When akimotoite (MgSiO₃) is calculated with rev-vdW-DF2, the lowest optical phonon frequency at Γ (imaginary shown as negative) is 283.0 cm-1, the direction-averaged lattice contribution to the thermal conductivity at 300 K is 24.14 W/mK, the lattice thermal conductivity perpendicular to the c axis at 300 K is 26.39 W/mK and the average lattice thermal conductivity of the isotopically pure crystal at 300 K is 24.58 W/mK. As measured, MgSiO3 (enstatite, Pbca) has a thermal conductivity of 4.47 W/(m K) (293 K) and a thermal conductivity of 4.34 W/(m K) (293 K).
When zirconium niobium carbide (ZrNb₃C₃) (space group R3m, no. 160) (at 3 GPa) is calculated with N12, the calculated bandgap energy is 0.00 eV.
When intermetallic NbRh₂ (space group Cmmm, no. 65) is calculated with HSE06 hybrid DFT, the lowest optical phonon frequency at Γ (imaginary shown as negative) is 88.24 cm-1.
When chromium manganese cobalt silicide (CrMnCoSi) (space group F4̄3m, no. 216) is calculated with RPA@PBEsol (remark: doubtful: it includes the strain energy of another functional's geometry), the formation energy per atom is -0.27 eV/atom.
When strontium hafnium selenide (Sr₂HfSe₄) (space group Pbam, no. 55) (on the lattice of Sr2HfS4) is calculated with HSE06 hybrid DFT, the calculated bandgap energy is 1.56 eV.
When lanthanum gold zinc antimonide (LaAuZnSb₂) (space group P3m1, no. 156) is calculated with r2SCAN0, the calculated lowest direct band-gap energy E_dir is 1.011 eV.
We ran r2SCAN meta-GGA on ordered Sn₀.₂₅Ge₀.₆₂₅Si₀.₁₂₅ (space group P3m1, no. 156) (+3% uniaxial strain along [0001]) (remark: without LO-TO splitting) and found that its highest Γ-point phonon frequency is 357 cm-1.
We ran r2SCAN meta-GGA on Ga₅AlP₂As₄ (space group R3, no. 146) (remark: without LO-TO splitting) and found that its highest Γ-point phonon frequency is 409 cm-1.
We ran DFT (PBEsol) on TiIrPtFe (space group Pmmm) and found that its magnetization M is 0.48 Bohr magnetons per atom.
We ran r2SCAN meta-GGA on YOsH6 (space group R-3m) and found that its formation energy per atom is -0.23 eV/atom.
We ran PBEsol0 on PbGe3Se2Te2 (space group Cm) and found that its V/N is 26.2 Å³ per atom.
When A15 V₃Au (-1.6% biaxial strain in the (110) plane) is calculated with HSE06 hybrid DFT, the V/N is 13.8 Å³ per atom. Measurements on unstrained V3Au (Pm-3m) find a volume of 15.57 Å³/atom (diffraction).